DFT results

SrZnF4 (space group I41/a), ion: Mn2+, site: Sr / a hybrid's calculation of manganese's light (HSE06 ΔSCF on r2SCAN+U's structure, scaled to measurement) / energy of Mn²⁺'s emission: 2.51 eV
LaCoSi2 (space group Cmcm), (061) surface / r2SCAN / work function: 3.5 eV
Hf$_2$ReCu (space group Fm$\bar{3}$m), (111) facet / r2SCAN+rVV10 / surface energy: 2.4 J/m²
Hg$_2$CrO$_5$ (space group C2/m) / r2SCAN+U / energy of formation: -1.1 eV per atom